| compound | space group | case | functional | remark | result | measured |
|---|---|---|---|---|---|---|
| YTaGe | No. 129 | - | PET-OMat-S (machine-learned potential) | without LO-TO splitting | maximum zone-center phonon frequency (no LO-TO splitting) 198 1/cm | - |
| Ti4IrCu3 | No. 99 | - | LDA | - | enthalpy of formation -0.27 eV per atom | - |
| ScNbO4 | No. 36 | biaxially strained by +2.4% in the (001) plane | GGA-PBEsol | - | calculated minimum direct band gap 2.684 eV | unstrained ScNbO4 (monoclinic wolframite-type, P2/c): band gap 4.8 eV (powder, UV-vis diffuse reflectance) |
| Sn3Si5 | No. 215 | - | PET-OMat-S (machine-learned potential) | - | enthalpy of formation 0.15 eV per atom | - |
| C5N4 | No. 161 | - | r2SCAN+D4 | - | V/N 14.2 Å3/atom | - |
| SnSiO4 | No. 82 | - | MACE-MPA-0 (machine-learned potential) | - | V/N 18.6 Å3/atom | - |
| HgNi | No. 221 | using the AuNi cell parameters | r2SCAN+SOC | - | magnetic moment per atom 0.00 Bohr magnetons per atom | - |
| Ta2WTi3 | No. 38 | - | LAK | - | DOS near E_F (about ±0.2 eV) 1.205 states/eV per atom | - |
| CsRbH2Cl4 | I422 | - | PBEsol+D3(BJ) | - | elastic stiffness c13 16.08 GPa; elastic stiffness c33 27.11 GPa; elastic stiffness c44 7.14 GPa; Poisson's ratio (Voigt–Reuss–Hill average) 0.340; longitudinal wave velocity of the polycrystalline aggregate 3.217 km s⁻¹; polycrystalline transverse sound velocity 1.583 km s⁻¹ | - |
| hexagonal Pt2Si | - | - | GGA-PBEsol | - | DOS near E_F (about ±0.2 eV) 0.203 states/eV per atom | - |
| RbZnI3 | No. 36 | - | r²SCAN | doubtful | hole eff. mass (directional harmonic avg.) 1.566 m0 | - |
| In4BiSb3 | No. 107 | at 1.5 gigapascals | HSE | - | calculated VBM–CBM gap 0.00 eV | - |
| tetragonal LaVO4 | No. 141 | - | GGA-PBEsol | - | V/N 15.0 Å3/atom | LaVO4 (P21/c): volume 13.90 Å³/atom (293 K, diffraction) |
| KLiSe | No. 187 | - | GGA-PBEsol | - | total (electronic + ionic) dielectric constant 8.2 | - |
| HfScB4 | No. 191 | - | r²SCAN | - | enthalpy of formation -1.01 eV per atom | - |
| Al2O3 | No. 36 | biaxially strained by +1% in the (001) plane | r²SCAN | without LO-TO splitting | maximum zone-center phonon frequency (no LO-TO splitting) 1048 1/cm | unstrained Al2O3 (corundum, R-3c): highest zone-centre phonon 751 cm⁻¹ (ceramic, Raman backscattering) |
| Sc2PbTiO6 | No. 146 | biaxially strained by +3.6% in the (0001) plane | GGA-PBEsol | - | E(ε) − E(0) 29.97 meV per atom; avg. in-plane stress (+ = tension) 10.64 GPa | - |
| Cs2PbBr4 | No. 12 | - | r²SCAN | - | V/N 40.4 Å3/atom | - |
| CsK2H2F | No. 71 | - | r²SCAN | - | lattice parameter a 4.066 Å; lattice constant b 5.304 Å; c lattice constant 13.93 Å; D_calc 2.566 g cm⁻³; average nearest-neighbour interatomic distance 2.688 Å; average nearest-neighbor distance around K (CN = 5) 2.667 Å | - |
| Sr2AuAs | No. 166 | - | GGA-PBEsol | - | bulk modulus B 31 GPa | - |
| LaNbO4 | No. 36 | - | SevenNet-l3i5 (machine-learned potential) | - | enthalpy of formation -3.05 eV per atom | - |
| CsKRb2Br4F4 | No. 38 | - | LDA | - | enthalpy of formation -2.08 eV per atom | - |
| LuMnNO | No. 123 | - | r²SCAN | not the ground state | enthalpy of formation -2.00 eV per atom | - |
| Ta3HfC4 | Pmmm | - | LDA | - | enthalpy of formation -0.78 eV per atom | - |